Compound; Space group; observed; Theory; Remark; Result
Na2ZnSn2S6; Fdd2; a = 12.951, b = 23.58, c = 7.285 Å (293 K, diffraction, on the paper's own axes); vdW-DF-cx; -; "a 13.030 Å; b-axis lattice constant 23.382 Å; unit-cell parameter c 7.276 Å"
zircon-type LuPO4; I41/amd; shear modulus = 73.3 GPa (Hill average of elastic constants measured by Brillouin scattering), Young's modulus = 192.1 GPa (Hill average of elastic constants measured by Brillouin scattering), Poisson's ratio = 0.31 (Hill average of elastic constants measured by Brillouin scattering), C11 = 320 GPa (Brillouin scattering), C12 = 36 GPa (Brillouin scattering), C13 = 115 GPa (Brillouin scattering); PBE+D3; -; "isotropic modulus of rigidity 70.2 GPa; E_iso 182 GPa; Poisson's ratio of a randomly oriented polycrystal 0.300; stiffness matrix element C11 286 GPa; stiffness matrix element C12 30.3 GPa; stiffness matrix element C13 102 GPa"
RuGa2; Fddd; -; DFT-HSE06; -; calculated minimum direct band gap 1.50 eV
stolzite (PbWO4); -; -; DFT-HSE06; -; "stiffness matrix element C33 93.2 GPa; stiffness matrix element C44 23.4 GPa; stiffness matrix element C66 36.0 GPa"
Nd2Zr2O7; Fd-3m; -; MS2; without LO-TO splitting; ω_max(Γ) 750 cm⁻¹
ferruccite (NaBF4); Cmcm; a = 6.837, b = 6.262, c = 6.792 Å (diffraction, on the paper's own axes); LAK; -; "a 6.663 Å; b-axis lattice constant 5.972 Å; unit-cell parameter c 6.677 Å"
NaYTe4O10; P42/nbc; -; HSEsol; -; calculated energy band gap 4.52 eV
LiN3; C2/m; bulk modulus = 19.1 GPa (equation of state); PBEsol, Reuss's bound, as under hydrostatic pressure; -; bulk modulus B 31 GPa
Th3P4-type La3S4; -; -; optB86b-vdW; -; "stiffness matrix element C33 131 GPa; stiffness matrix element C44 34.1 GPa; stiffness matrix element C66 34.1 GPa"
AlTi4N3; P63/mmc; a = 2.988 Å (hexagonal); HSEsol; -; "a 2.946 Å; unit-cell parameter c 23.134 Å"
CsTmCdTe3; Cmcm; -; DFT-PBE; -; E_form -1.07 eV/atom
phenakite-type Li2BeF4; -; -; PBE+D3; -; calculated energy band gap 7.80 eV
pyrite-type OsSe2; -; formation enthalpy = -120.1 kJ/mol (cubic, 298 K); PET-MAD (a learned potential that was trained on r2SCAN), at its own relaxed structure and not DFT's; -; E_form -0.29 eV/atom
TbMnO3; Pnma; volume = 11.49 Å³/atom (diffraction); vdW-DF3-opt2; -; V/N 11.2 Å3/atom
NaCl-type KBr; -; a = 6.597 Å (rock salt); MS2; -; a 6.603 Å
Eu3In2P4; Pnnm; band gap = 0.5 eV (approximate, from ln rho = Eg/2kT fit over 130-300 K, resistivity vs temperature); HSE06+D3; -; calculated minimum direct band gap 0.23 eV
filled skutterudite CeRu4P12; -; band gap = 0.08 eV (filled skutterudite, NMR); vdW-DF3-opt2; -; calculated energy band gap 0.18 eV
Ruddlesden–Popper Sr3Ti2O7; I4/mmm; -; DFT-r2SCAN; -; E_form -3.39 eV/atom
B2 TiNi; Pm-3m; C44 = 40 GPa (B2); optB86b-vdW; -; "stiffness matrix element C33 186 GPa; stiffness matrix element C44 48.1 GPa; stiffness matrix element C66 48.1 GPa"
PbO; P4/nmm; smallest direct gap = 2.84 eV (300 K, optical absorption); revPBE; it relaxed far from the starting structure; calculated minimum direct band gap 2.12 eV
thortveitite-type Mn2P2O7; -; volume = 11.45 Å³/atom (diffraction); r2SCAN0; -; V/N 11.3 Å3/atom
beryllonite (NaBePO4); P21/c; -; DFT-PBEsol; -; E_form -2.52 eV/atom
Ca4GdO(BO3)3; Cm; size of the birefringence = 0.033 (single crystal, at 1064 nm); RPBE; of the electrons alone, at long wavelengths; "real part of the refractive index 1.78; birefringence Δn 0.0364"
rutile-type CoF2; -; -; r2SCAN+U; -; "stiffness matrix element C33 209 GPa; stiffness matrix element C44 38.8 GPa; stiffness matrix element C66 91.7 GPa"